First-principles data

## Mg4RhZn (space group P4/mmm, no. 123)
DFT-r2SCAN results
crystal density: 4.130 g/cm³
mean nearest-neighbour (NN) spacing: 2.747 angstrom
a: 3.234 angstrom
c-axis lattice parameter: 10.21 angstrom
⟨d⟩ from the Zn site to its 8 NNs: 2.815 angstrom

## NbTa4W5 (space group P4/mmm, no. 123)
PET-OMAD-S (machine-learned potential) results
ΔHf: -0.06 eV atom⁻¹

## Re4S4SeTe3 (space group R3m, no. 160), (0001) plane strained biaxially by +1%, remaining dimensions unchanged
DFT-PBEsol results
remark: without LO-TO splitting
highest phonon wavenumber at q = 0 (without LO–TO splitting): 452 1/cm

## AsIn2Sb (space group P4/nmm, no. 129)
SCAN results
calculated electronic band gap: 0.00 eV
experimental value: InAs0.50Sb0.50 (alloy, zinc blende, F-43m): band gap = 0.11 eV (film, 5 K, magneto-infrared transmission)

## MgSe2Sr (space group R-3m, no. 166)
SCAN results
calculated electronic band gap: 2.81 eV

## Ba2Br5ClInTl (space group P1, no. 1)
DD-RSH-CAM results
calculated lowest direct bandgap: 5.519 eV

## BRh (space group I41md, no. 109)
PBEsol+DMFT results
highest long-lived on-site d-electron moment in the paramagnetic (PM) phase: 0.000 Bohr magnetons
maximum equal-time d-shell moment: 1.276 Bohr magnetons
effective mass enhancement: 1.073

## K2Mg2PSb (space group P21/m, no. 11), superlattice period 2 + 2
DFT-r2SCAN results
ΔHf: -0.76 eV atom⁻¹